Computed values

Within PET-MAD-S 1.6 (machine-learned potential), monoclinic HfWTi$_{2}$Si$_{4}$ in Pm is found to have a formation energy of -0.61 eV per atom.
monoclinic BaSrCd$_{4}$Sb$_{4}$ in P2/m (at the lattice parameters of BaCaCd$_{4}$Sb$_{4}$) was studied in PBEsol, where its computed band gap equals 0.00 eV.
Within PBEsol, orthorhombic Ta$_{2}$O$_{5}$ in Pmm2 is found to have a lattice constant a of 3.827 Å, a lattice constant b of 7.307 Å, a lattice constant c of 6.183 Å, a density of 8.489 g/cm³ and a mean distance to the nearest neighbour of 1.930 Å. When Ta2O5 (phase not stated) is measured, the density is 8.2 g/cm³ (given as specific gravity).
Within GW (G₀W₀@PBE), trigonal InAl$_{2}$P$_{3}$ in P3m1 (ε_[1$\bar{1}$00] = +1%, uniaxial) is found to have a computed band gap of 1.85 eV.
monoclinic WMo$_{2}$S$_{6}$ in Cm ((001) in-plane biaxial strain of -1.5%) was studied in GFN1-xTB (tight binding) (remark: doubtful), where its mean electron effective mass equals 0.80 electron masses.
Within PBE, tetragonal YMnAs$_{2}$ in P4/nmm is found to have a net magnetic moment of 0.47 μB per atom.
Within mBJ, orthorhombic InGa$_{2}$P$_{3}$ in Imm2 (at the lattice parameters of InGa$_{2}$As$_{3}$) is found to have a computed smallest direct gap of 1.490 eV.
Within HSE06, β-GaN (ε_[001] = +1.6%, uniaxial) is found to have a computed band gap of 2.72 eV. When unstrained GaN (cubic, F-43m) is measured, the band gap is 3.23 eV (300 K).
P2S5 in Fdd2 was studied in PBEsol, where its formation energy equals -0.08 eV per atom. Measurements on P4S10 (P-1) find a formation enthalpy of -309.2 kJ/mol (298 K).
Within GW (G₀W₀@PBE), fluorite ZrO$_{2}$ is found to have a computed band gap of 4.84 eV. Experimentally, ZrO2 (Fm-3m) has a band gap of 5.8 eV (cubic fluorite, indirect).
Within PBE+U, Ba3Os2MnO9 in P3m1 is found to have a largest spin moment on one atom of 4.560 μB.
Within PET-OMat-S (machine-learned potential), monoclinic ZrSSe in P2$_{1}$/m (remark: doubtful: it includes the strain energy of another functional's geometry) is found to have a formation energy of -1.44 eV per atom.
Within HSE06@PBE, beta-quartz GeO2 in P6222 is found to have a computed band gap of 5.10 eV. In the lab, GeO2 (rutile, P42/mnm) shows a band gap of 4.68 eV (10 K, optical absorption).
orthorhombic NiCu$_{3}$ in Cmmm was studied in PBEsol, where its volume equals 11.1 Å³ per atom.
Within GFN1-xTB (tight binding), trigonal Ga$_{3}$PAs$_{2}$ in P3m1 (+1.5% (0001) biaxial strain, out-of-plane dimension fixed) is found to have an energy relative to the unstrained cell of 4.687 meV/atom and a mean in-plane stress, positive in tension of 2.055 GPa.
Within optB88-vdW, trigonal Al$_{5}$InSb$_{6}$ in P31m is found to have a computed band gap of 0.98 eV.